## Zr4NbAu3 [P4/mmm]
r²SCAN results
a-axis lattice constant: 3.312 Å
lattice parameter c: 14.55 Å

## GaMn₂W [Fm3̄m], (110) slab, slab thickness = 4.1 Å
mBEEF results
magnetization M: 1.21 μB/atom

## Ti2Ga [Cmcm], (001) surface, 9.1 Å film
PET-OMat-S (machine-learned potential) results
surface energy γ: 1.65 J/m²

## Ag₃PSe₄ [Pmn2₁], (100) slab, slab thickness = 11.8 Å
HLE17 results
ionization potential: 6.65 eV

## Pa [I4/mmm], Zr_Pa, 1/32 substitution
r2SCAN+rVV10 results
density of states N(E) averaged over approximately EF ± 0.4 eV: 2.003 states/eV per atom

## monoclinic FeAsO₄ [P2₁/c], Co_Fe, 1/8 substitution
r2SCAN+rVV10 results
remark: not the ground state; doubtful: it includes the strain energy of another functional's geometry
substitutional energy: 1.60 eV

## Ga₃Se₂S [P3m1], P_Se (site 4 of 4), 1/12 substitution
r2SCAN+rVV10 results
remark: doubtful
total spin magnetic moment of the cell: 0.125 μB
highest spin moment of any atom: 0.038 μB

## KTe₃O₆F [R3̄], v_K⁰, calculated in a cell of 44 atoms
DFT-LDA results
theoretical largest Eg near the Fermi energy: 3.055 eV
theoretical electronic gap between occupied and empty levels: 0.000 eV

## InLiI₄O₁₂, two-dimensional crystal
HSE results
ionization potential: 7.82 eV

## AlAgMg₂S₄ [I4̄2m], Fe_Mg, 1/16 substitution
GAM results
total spin magnetic moment of the cell: 4 μB
highest spin moment of any atom: 3.437 μB

## K6AsBi [P-6m2]
r2SCAN+D3(BJ)+SOC results
remark: doubtful: it includes the strain energy of another functional's geometry
formation energy per atom: -0.49 eV atom⁻¹

## Sc₂O₃ [R3̄c]
r²SCAN results
Hill-averaged shear modulus GH: 88.93 GPa
Young's modulus E in the Hill approximation: 230.5 GPa
second-order elastic constant C11: 331.3 GPa
second-order elastic constant C12: 158.0 GPa
second-order elastic constant C13: 119.0 GPa
second-order elastic constant C33: 261.8 GPa
observed: Sc2O3 (Ia-3): shear modulus 90.52 GPa (sonic resonance); Sc2O3 (cubic, Ia-3): Young's modulus 220 GPa (293 K)